Simulation summary

Task: estimate the r2SCAN+rVV10 result for ScSiTe3 in No. 148.
Answer: shear elastic modulus 17 GPa and tensile modulus 43 GPa

Q: What does r2SCAN+rVV10 give for CoNiO3 in No. 146?
A: The ρ is 6.40 g/cc, the decomposition energy ΔE_d (compound minus competing phases) is -5 meV atom⁻¹ and the cohesive energy of the solid is 4.95 eV/atom.

Q: What does r²SCAN give for Na3O13W4 in No. 139?
A: The E_form is -2.3 eV/atom.

Task: estimate the r2SCAN+U result for AsCoO4 in No. 65 (without spin polarization).
Answer: volume per atom 9 Å^3/atom

Experiment gives FeAsO4 (P21/c) a volume of 12.36 Å³/atom (diffraction).
Q: What does r2SCAN+U give for FeAsO4 in F-43m?
A: The volume per atom is 22 Å^3/atom.

Task: estimate the r²SCAN result for Li2MgMn3O6 in No. 12.
Answer: ρ 4.38 g/cc, decomposition energy ΔE_d (compound minus competing phases) 71 meV atom⁻¹ and cohesive energy of the solid 4.84 eV/atom

Task: estimate the HSE result for Ca2MgP2 in No. 26.
Answer: volume per atom 24 Å^3/atom

Q: What does GGA-PBE give for ordered MgIn2.5Ga0.5 in No. 99?
A: The compression modulus is 38 GPa.

Q: What does r²SCAN give for Ba2Fe3O8Y in No. 123?
A: The magnetic moment is 0.0 μB/atom.

Task: estimate the r²SCAN result for PbReO3 in Fd-3m.
Answer: degree of spin polarisation of a current flowing in the best direction 0.0 %, largest altermagnetic band splitting 0.00 eV, avg. altermagnetic splitting ΔE_avg 0.000 eV and energy by which the lowest altermagnetic ordering is favored over its best non-AM competitor -38.2 meV per magnetic atom

Task: estimate the r²SCAN result for CrAlSi in P4/mmm.
Answer: magnetic moment 0.0 μB/atom

Q: What does GGA-PBE give for Na8O9Ta2 in No. 2?
A: The magnetic moment is 0.0 μB/atom.

Q: What does r2SCAN+rVV10 give for K3O13Si2Ta3 in No. 189?
A: The magnetic moment is 0.0 μB/atom.

Q: What does r2SCAN+U give for NiMn(CO3)2 in R-3?
A: The calculated VBM–CBM gap is 3.3 eV.

Task: estimate the GGA-PBE result for layered Li2MnO3 in No. 12.
Answer: compression modulus 113 GPa

Q: What does r²SCAN give for thortveitite-type copper pyroarsenate?
A: The maximum on-site magnetic moment is 0.69 μB, the saturation magnetisation μ_0M_s is 0.00 T and the magnetic energy difference ΔE = E_other − E_FM (lowest-energy other order) is -23 meV per magnetic atom.

Task: estimate the HSE result for K2Pb2O3 in I213.
Answer: E_form -1.2 eV/atom

Q: What does r2SCAN+rVV10 give for ClP4Tl in No. 11?
A: The calculated smallest valence-to-conduction band separation at the same k-point is 0.89 eV.

Q: What does r2SCAN+U give for CrO5V2 in No. 9?
A: The ρ is 4.78 g/cc and the decomposition energy ΔE_d (compound minus competing phases) is -5 meV atom⁻¹.

Task: estimate the r²SCAN result for Cr2NbO8Sb in No. 44.
Answer: ρ 5.70 g/cc, decomposition energy ΔE_d (compound minus competing phases) 3 meV atom⁻¹ and cohesive energy of the solid 5.55 eV/atom

Experiment gives FeSi (B20 cubic chiral, P213) a band gap of 0.06 eV (single crystal, electrical resistivity).
Task: estimate the HSE06 with spin-orbit coupling result for FeSi in Pm-3m.
Answer: calculated VBM–CBM gap 0.0 eV

Task: estimate the r2SCAN+rVV10 result for ordered K2.5Na0.5P in No. 156.
Answer: ρ 1.78 g/cc, decomposition energy ΔE_d (compound minus competing phases) 41 meV atom⁻¹ and cohesive energy of the solid 1.95 eV/atom

Task: estimate the HSE result for KLaO6Ti2 in No. 121.
Answer: magnetic moment 0.0 μB/atom

Task: estimate the r2SCAN+U result for Ba3MnNb2O9 (barium manganese niobate) in No. 164.
Answer: min(donor d weight at VB edge, acceptor d weight at CB edge) 55 %